First-principles data

According to LDA, monoclinic AgCuMn2As2 in Pm (+1.5% uniaxial strain along [100]) has an electronic DOS in a window of about ±0.4 eV centered on the Fermi energy of 0.426 states/eV per atom and a maximum atom-resolved spin moment of 3.793 μ_B. At the vdW-DF-cx level, a sheet of Cu2Sb2Se5 (-1% biaxial strain in its plane) shows a work function φ of 4.97 eV. At the EAM (force field) level, orthorhombic TaNi3 in Pmmn (-1.2% uniaxial strain along [010]) shows an energy difference ΔE with respect to the unstrained lattice of 1.597 meV per atom and a σ (uniaxial, tension positive) of -3.636 GPa. According to PBE+D3, hexagonal LuS in P6_3/mmc has a cell volume per atom of 19.4 Å³ per atom. In experiments on LuS (Fm-3m), the volume is 18.85 Å³/atom (diffraction). At the PBEsol level, rhombohedral AlGaO3 in R3c shows an E_form of -2.55 eV/atom. At the r²SCAN level, stannite Cu2CdSnSe4 in I-42m (-0.5% biaxial strain in the (001) plane) shows a cell volume per atom of 24.5 Å³ per atom. Measurements on unstrained Cu2CdSnSe4 (I-42m) find a volume of 24.26 Å³/atom (diffraction). At the PBE level, B1 CdSe shows a Fermi velocity averaged over the Fermi surface of 4.315 10⁵ m/s. According to r2SCAN+D3(BJ), hexagonal MgSnSeTe in P-6m2 has a theoretical electronic band gap of 0.00 eV.